Simulation summary

Calculations on Cs2SnSe3 (C2/m, No. 12) with HSE06+D3 yield a V/N of 38 Å³/atom. In experiments on it, the volume is 41.20 Å³/atom (diffraction).